* barium hafnium oxide (Ba4HfO6) [R-3c, No. 167], (11-20) slab: DFT-r2SCAN E_vac − E_VBM 3.59 eV
* barium gallium selenide (Ba2Ga2Se5) [Pbca, No. 61], (100) slab: r²SCAN+rVV10 E_vac − E_VBM 4.67 eV
* KLiAgSbS4(001) surface [P-42_1m, No. 113]: r²SCAN+rVV10 E_vac − E_VBM 5.80 eV
* Ra(NO3)2(011) surface [P-1, No. 2]: r²SCAN+rVV10 E_vac − E_VBM 7.03 eV
* B2TeO6(010) surface [P2_1/c, No. 14]: r²SCAN+D4 E_vac − E_VBM 8.43 eV
* radium titanium oxide (RaTiO3) [Pbcm, No. 57], (120) slab: DFT-r2SCAN E_vac − E_VBM 6.07 eV
* defect pyrochlore CsTaTeO6(011) surface [Imma, No. 74]: DFT-r2SCAN E_vac − E_VBM 4.64 eV
* SrSO4(100) surface [I4_1/amd, No. 141]: DFT-r2SCAN E_vac − E_VBM 7.27 eV
* K2CuAsS4(100) surface [I-4, No. 82]: DFT-r2SCAN E_vac − E_VBM 5.19 eV
* (VO)2(SO4)2·H2O(001) surface [P-1, No. 2]: r²SCAN+U+rVV10 E_vac − E_VBM 6.86 eV
* Ag2HgGeSe2S2 [C2], (100) surface: r²SCAN+rVV10 E_vac − E_VBM 5.29 eV
* K4RuSb3F24 [Pmmm], (112) surface: DFT-r2SCAN E_vac − E_VBM 8.69 eV
* yttrium indium sulfide (YInS2) [R-3m, No. 166], (0001) slab: r²SCAN+rVV10 E_vac − E_VBM 4.83 eV
* ScSeCl(001) surface [Pmmn, No. 59]: r²SCAN+D4 E_vac − E_VBM 6.34 eV
* BaZr4N6 [P2/c], (100) surface: DFT-r2SCAN E_vac − E_VBM 1.47 eV
* sodium copper oxide (NaCuO2) [Cmcm, No. 63], (110) slab: r²SCAN+U E_vac − E_VBM 4.98 eV
* Ca3Sc2Si3O12 garnet(110) surface: DFT-r2SCAN E_vac − E_VBM 5.64 eV
* AgBi2SbO4(TeO3)2(110) surface [P-1, No. 2]: DFT-r2SCAN E_vac − E_VBM 5.61 eV
* Zr2GeAsS4(0001) surface [P-3m1, No. 164]: DFT-r2SCAN E_vac − E_VBM 5.60 eV
* anatase TiO2 [I41/amd], (101) surface: DFT-r2SCAN E_vac − E_VBM 7.74 eV [measured: ionisation energy = 8.07 eV ((101) face, photoelectron spectroscopy)]
* Ca3Cd2As2Se2(10-17) surface [R-3m, No. 166]: r²SCAN+rVV10 E_vac − E_VBM 4.19 eV
* indium chloride (InCl) [Cmcm, No. 63], (010) slab: r²SCAN+rVV10 E_vac − E_VBM 4.36 eV
* PbB2O4(110) surface [Pccn, No. 56]: DFT-r2SCAN E_vac − E_VBM 5.21 eV
* LiMg2Al9Sb8Te4(230) surface [I222, No. 23]: r²SCAN+rVV10 E_vac − E_VBM 5.15 eV
* Ca3(PO4)2 [P-1], (001) surface: DFT-r2SCAN E_vac − E_VBM 7.03 eV
* β-Si3N4 [P63/m], (11-20) surface: DFT-r2SCAN E_vac − E_VBM 5.22 eV
* NaSr6O6F(3-2-12) surface [R-3, No. 148]: DFT-PBEsol E_vac − E_VBM 3.65 eV
* gallium tantalum nitride (GaTaN2) [R3m, No. 160], (11-20) slab: DFT-r2SCAN E_vac − E_VBM 4.22 eV
* zinc gold indium sulfide (Zn2AuInS4) [R-3m, No. 166], (10-14) slab: DFT-r2SCAN E_vac − E_VBM 5.91 eV
* Cs2PdTe2 [Pmmn], (110) surface: r²SCAN+rVV10 E_vac − E_VBM 3.33 eV
* potassium titanium sulfide (K3TiS3) [Cmce, No. 64], (100) slab: DFT-r2SCAN E_vac − E_VBM 2.01 eV
* ordered PdTe1.5S0.5(001) surface [P2_1, No. 4]: r²SCAN+rVV10 E_vac − E_VBM 4.76 eV